Simulation summary

Mg4Au3In [R-3m] by PET-OMAD-S (machine-learned potential) → volume 18.3 Å³/atom
Pt5SnSb [P4/mmm, #123] by OFR2 → E_form -0.32 eV atom⁻¹
Zr2S3 [C2/m, #12] by BLYP → electronic DOS in a window of about ±0.2 eV centered on the Fermi energy 0.497 states/eV per atom
MnPt6Ni5 [Immm, #71] by DFT-PBEsol → electronic DOS in a window of about ±0.4 eV centered on the Fermi energy 1.414 states/eV per atom, spin polarization near the Fermi level -18.37 %, highest spin magnetic moment among all atomic sites 3.215 μ_B
Pt2Cu3 [I4/mmm, #139] by hybrid DFT (HSE06) → volume 13.2 Å³/atom
Ag2CuF4 [Cmce, #64], -0.5% biaxial strain in the (001) plane by DFT-PBEsol → hole effective mass m_h* harmonically averaged over directions 1.588 m0, highest spin magnetic moment among all atomic sites 0.637 μ_B, strain-induced change in total energy 0.174 meV per atom, mean in-plane stress σ_∥ (positive = tensile) -0.322 GPa
rhombohedral silver antimony telluride by OFR2 → volume 27.2 Å³/atom; vs experimental value: AgSbTe2 (P4/mmm): volume 27.91 Å³/atom (293 K, diffraction)
potassium hexafluoroaluminate (K3AlF6) [I4/m, #87], on the lattice of Rb3AlF6 by DFT-PBEsol → CBM effective mass 0.56 m0
Pb4SnSe2Te3 [I4mm, #107] by DFT-PBEsol → hole effective mass m_h* harmonically averaged over directions 0.180 m0
Rh4Co5Ni [P-6m2, #187] by PET-OMat-S (machine-learned potential) (remark: without LO-TO splitting) → highest optical phonon frequency at Γ 280 cm^-1
Ga8P4As3Sb [P3m1] by GFN1-xTB (tight binding) → volume 23.8 Å³/atom
Ag3Ni3Al [R3m, #160] by vdW-DF2 → electronic DOS in a window of about ±0.2 eV centered on the Fermi energy 0.649 states/eV per atom, spin polarization near the Fermi level -9.39 %, highest spin magnetic moment among all atomic sites 0.202 μ_B